DFT results

With DFT (r2SCAN), we obtain for vanadium(II) selenide (P6₃/mmc, no. 194) (under biaxial strain of -1.6% in the (0001) plane) (remark: not the ground state) a volume of 18.9 Å³/atom. Experimentally, unstrained VSe (P63/mmc) has a volume of 16.59 Å³/atom (diffraction).